| Crystal | Space group | Case | expt. | Method | Remark | Result |
|---|---|---|---|---|---|---|
| ordered MgSe0.75Te0.25 (010) | Cm, No. 8 | slab thickness = 10.8 Å | - | GGA-PBEsol | - | mean NN distance 2.558 Å; height difference between the highest and lowest nuclei in the film 9.456 Å; closest atom–atom distance 2.484 Å |
| K2ZrF6 | C2/c, No. 15 | - | volume = 14.49 Å³/atom (295 K, diffraction) | SevenNet-l3i5 (machine-learned potential) | - | V/N 15.3 Å3/atom |
| TiNbSi4 | F222, No. 22 | - | - | GGA-PBEsol | - | near-Fermi-level density of states (DOS, window half-width ≈ 0.4 eV) 0.278 states/eV per atom |
| AlBN2 (010) | Cm, No. 8 | slab thickness = 5.3 Å | - | GGA-PBEsol | - | ionization energy 5.11 eV |
| ordered MoSe0.5Te1.5 | P3m1, No. 156 | Se(Mo)^0 (next to 3 Se and 3 Te), 24-atom host supercell | - | rVV10 | - | mean outward relaxation of the nearest neighbours around the defect 0.084 Å; max. displacement of host atoms 0.092 Å |
| ordered Ge0.375Si0.625 | P3m1, No. 156 | V(Ge)^0 (site 1 of 3), 32-atom host supercell | - | GGA-PBE | doubtful | M_tot per cell 0.107 μB; largest local spin magnetic moment μ_spin 0.025 μB |
| ordered AlP0.5As0.5 (11-20) | R3m, No. 160 | slab thickness = 7.9 Å | - | GGA-PBEsol | - | mean NN distance 2.373 Å; height difference between the highest and lowest nuclei in the film 6.574 Å; closest atom–atom distance 2.322 Å |
| HfTiSi8C10 | Cm, No. 8 | - | - | GGA-PBE | - | hole effective mass (harmonic mean over directions) 0.804 mₑ; mixing enthalpy with respect to Imm2 TiSi4C5 and Imm2 HfSi4C5 0.268 meV per atom |